Calculated properties

Crystal & Symmetry & Case & Functional & Atomic volume [Å³ per atom] & lab value \\
\hline
B20 cobalt monogermanide & - & P = 20 GPa & RPBE & 11.5 & - \\
trigonal ZrTi2Mo3N6 & P3m1, trigonal & - & DFT-r2SCAN & 10.2 & - \\
tetragonal KLaHf2O6 & P4/mmm, tetragonal & - & PW91 & 14.1 & - \\
orthorhombic RbCdCrF6 & Imma, orthorhombic & - & PBE+U & 17.4 & - \\
orthorhombic Ag4Cu3In3 & Amm2, orthorhombic & P = 5 GPa & PET-OMat-S (machine-learned potential) & 17.0 & - \\
YScInN3 & Cmcm & - & PET-OMAD-S (machine-learned potential) & 12.7 & - \\
rhombohedral Al4C3 & R-3m & -1.6% biaxial strain in the (0001) plane & PBE+D3 & 11.1 & unstrained Al4C3 (R-3m): volume 11.42 Å³/atom (diffraction) \\
GdRuNiSi2 & I-4m2 & - & DFT-PBE & 16.0 & - \\
tetragonal ordered PbS0.5Se0.5 & P4/nmm, tetragonal & - & DFT-r2SCAN & 28.1 & - \\
CdHgS2 & R3m & - & Stillinger-Weber (force field) & 25.0 & - \\
trigonal ordered Mg0.2Zn0.8O & P3m1, trigonal & P3m1 atomic arrangement with 20% mixed pairs & MACE-MPA-0 (machine-learned potential) & 12.4 & - \\
Nb4AlC3 & P63/mmc & - & DFT-r2SCAN & 13.0 & - \\
B2 MgAu & Pm-3m & at 10 GPa & PW91 & 16.4 & MgAu (Pm-3m) at ambient pressure: volume 17.48 Å³/atom (diffraction) \\
tetragonal ZrTi3NbN5 & I4mm, tetragonal & (001)-plane biaxial strain: +3% & DFT-r2SCAN & 10.8 & - \\
monoclinic ZrGeSi2O8 & C2, monoclinic & - & DFT-PBE & 17.9 & - \\
Al4PAs3 & Pmm2 & -2.4% biaxial strain in the (001) plane & DFT-r2SCAN & 21.7 & - \\